formula	space group	case	method	remark	result	measured
SiGe4	R-3m	-	HSE06	-	lattice parameter along the a axis 3.975 angstrom; cell length c 48.65 angstrom; crystal density 4.768 g cm⁻³; average nearest-neighbor distance 2.426 angstrom; minimum distance from Si to its nearest neighbors 2.405 angstrom; distance from Si to its farthest first-shell neighbor 2.405 angstrom	-
Ga2Cr5Ti	P-4m2	-	r²SCAN	-	lattice parameter along the a axis 4.652 angstrom; cell length c 4.581 angstrom; crystal density 7.493 g cm⁻³; minimum distance from Ti to its nearest neighbors 2.290 angstrom; distance from Ti to its farthest first-shell neighbor 2.290 angstrom	-
Pd6YSb	P4/mmm	uniaxially strained by +1.2% along [001]	r²SCAN	-	lattice parameter along the a axis 5.686 angstrom; cell length c 4.146 angstrom; crystal density 10.52 g cm⁻³; average nearest-neighbor distance 2.829 angstrom; minimum distance from Y to its nearest neighbors 2.843 angstrom; distance from Y to its farthest first-shell neighbor 2.901 angstrom	-
In5Au3Ag3Sn	P3m1	-	r²SCAN	doubtful: the k-mesh, or the interpolation on it, may be too coarse	lattice parameter along the a axis 5.717 angstrom; cell length c 9.630 angstrom	-
Ga2NAs	R3m	-	r²SCAN	-	lattice parameter along the a axis 3.594 angstrom; cell length c 17.99 angstrom; crystal density 5.651 g cm⁻³; average nearest-neighbor distance 2.095 angstrom; minimum distance from N to its nearest neighbors 1.951 angstrom; distance from N to its farthest first-shell neighbor 2.143 angstrom	-
AcCsTe2	P6_3/mmc	-	HSE06	-	lattice parameter along the a axis 4.889 angstrom; cell length c 17.90 angstrom; crystal density 5.512 g cm⁻³; average nearest-neighbor distance 3.485 angstrom	-
praseodymium sesquioxide	P-3m1	biaxial ε_∥ = -1.2%, (11-20) plane	PBEsol	-	lattice parameter along the a axis 3.758 angstrom; cell length c 5.788 angstrom; crystal density 7.650 g cm⁻³; average nearest-neighbor distance 2.330 angstrom; minimum distance from O to its nearest neighbors 2.274 angstrom; distance from O to its farthest first-shell neighbor 2.610 angstrom	unstrained Pr2O3 (P-3m1): a = 3.85, c = 6 Å (powder X-ray diffraction); unstrained Pr2O3 (trigonal, P-3m1): density = 6.88 g/cm³
WYN3	C2/c	-	HSE06	-	lattice parameter along the a axis 11.04 angstrom; b lattice parameter 9.531 angstrom; cell length c 6.246 angstrom; crystal density 6.856 g cm⁻³; average nearest-neighbor distance 1.916 angstrom; lattice parameter β (conventional cell) 111.9 °	-
PbBeNa2P2	P3m1	-	HSE06	-	lattice parameter along the a axis 3.802 angstrom; cell length c 10.48 angstrom; crystal density 4.102 g cm⁻³; average nearest-neighbor distance 2.594 angstrom; minimum distance from Pb to its nearest neighbors 2.619 angstrom; distance from Pb to its farthest first-shell neighbor 2.619 angstrom	-
GaAlTa16	C2/m	at 2.5 GPa	r²SCAN	-	lattice parameter along the a axis 10.25 angstrom; b lattice parameter 9.632 angstrom; cell length c 6.801 angstrom; crystal density 15.68 g cm⁻³; average nearest-neighbor distance 2.821 angstrom; minimum distance from Al to its nearest neighbors 2.823 angstrom	-
trifluorophosphine	P6_3	at 2 GPa	rev-vdW-DF2	-	lattice parameter along the a axis 5.430 angstrom; cell length c 4.607 angstrom; crystal density 2.484 g cm⁻³; average nearest-neighbor distance 1.610 angstrom; minimum distance from P to its nearest neighbors 1.610 angstrom; distance from P to its farthest first-shell neighbor 1.610 angstrom	-
Ti4RuFe3	I4/mmm	at 4 GPa	r²SCAN	-	lattice parameter along the a axis 4.184 angstrom; cell length c 23.68 angstrom; crystal density 7.372 g cm⁻³; average nearest-neighbor distance 2.553 angstrom; minimum distance from Ru to its nearest neighbors 2.576 angstrom; distance from Ru to its farthest first-shell neighbor 2.578 angstrom	-
MgCo2AsP	I4mm	-	PBEsol	-	lattice parameter along the a axis 3.810 angstrom; cell length c 9.317 angstrom; crystal density 6.091 g cm⁻³; average nearest-neighbor distance 2.341 angstrom	-
Mn3TaTi2	P4/mmm	-	PBEsol	-	lattice parameter along the a axis 2.974 angstrom; cell length c 8.888 angstrom; crystal density 9.326 g cm⁻³; average nearest-neighbor distance 2.567 angstrom	-
Ba3Au4In2	C2/m	-	r²SCAN	-	lattice parameter along the a axis 12.49 angstrom; b lattice parameter 4.813 angstrom; cell length c 9.660 angstrom; crystal density 8.933 g cm⁻³; average nearest-neighbor distance 3.005 angstrom; lattice parameter β (conventional cell) 113.7 °	-
Li5PS4Cl2	Amm2	uniaxially strained by -3% along [010]	PBEsol	-	lattice parameter along the a axis 7.184 angstrom; b lattice parameter 9.958 angstrom; cell length c 5.981 angstrom; crystal density 2.056 g cm⁻³; average nearest-neighbor distance 2.216 angstrom; minimum distance from P to its nearest neighbors 2.053 angstrom	-
NiAs-type niobium(II) sulfide	P6_3/mmc	-	r²SCAN	-	lattice parameter along the a axis 3.297 angstrom; cell length c 6.633 angstrom; crystal density 6.647 g cm⁻³; average nearest-neighbor distance 2.524 angstrom; minimum distance from S to its nearest neighbors 2.524 angstrom; distance from S to its farthest first-shell neighbor 2.524 angstrom	a = 3.32, c = 6.46 Å (NiAs type, 298 K)
RuHfGe	Pnma	biaxial ε_∥ = +0.5%, (100) plane	r²SCAN	-	lattice parameter along the a axis 6.405 angstrom; b lattice parameter 4.157 angstrom; cell length c 7.446 angstrom; crystal density 11.80 g cm⁻³; average nearest-neighbor distance 2.599 angstrom; minimum distance from Ru to its nearest neighbors 2.482 angstrom	-
Hg4SrAs2	R-3m	-2.4% uniaxial strain along [11-20]	r²SCAN	-	lattice parameter along the a axis 5.071 angstrom; cell length c 24.58 angstrom; crystal density 9.680 g cm⁻³; average nearest-neighbor distance 2.925 angstrom; minimum distance from As to its nearest neighbors 2.838 angstrom; distance from As to its farthest first-shell neighbor 3.620 angstrom	-
BaZnIn	C2/m	-	r²SCAN	-	lattice parameter along the a axis 11.63 angstrom; b lattice parameter 5.035 angstrom; cell length c 8.360 angstrom; crystal density 5.966 g cm⁻³; average nearest-neighbor distance 3.051 angstrom; lattice parameter β (conventional cell) 133.8 °	-
Co3Fe3Mn	Fmm2	uniaxially strained by +2.4% along [010]	r²SCAN	-	lattice parameter along the a axis 2.832 angstrom; b lattice parameter 4.157 angstrom; cell length c 28.13 angstrom; crystal density 8.008 g cm⁻³; average nearest-neighbor distance 2.437 angstrom; minimum distance from Co to its nearest neighbors 2.418 angstrom	-
Ti2ZrBa3O9	Cmmm	at 6 GPa	r²SCAN	-	lattice parameter along the a axis 5.679 angstrom; b lattice parameter 17.04 angstrom; cell length c 4.045 angstrom; crystal density 6.305 g cm⁻³; average nearest-neighbor distance 2.137 angstrom	-
Na2LiCa6N3Se3	C2/m	+1.5% biaxial strain in the (100) plane	r²SCAN	-	lattice parameter along the a axis 10.96 angstrom; b lattice parameter 6.848 angstrom; cell length c 8.154 angstrom; crystal density 3.117 g cm⁻³; average nearest-neighbor distance 2.431 angstrom; minimum distance from Na to its nearest neighbors 2.286 angstrom	-
InAl5SbAs5	P3m1	-	HSE06	-	lattice parameter along the a axis 4.112 angstrom; cell length c 20.30 angstrom; crystal density 4.169 g cm⁻³; average nearest-neighbor distance 2.486 angstrom; minimum distance from Al to its nearest neighbors 2.455 angstrom; distance from Al to its farthest first-shell neighbor 2.587 angstrom	-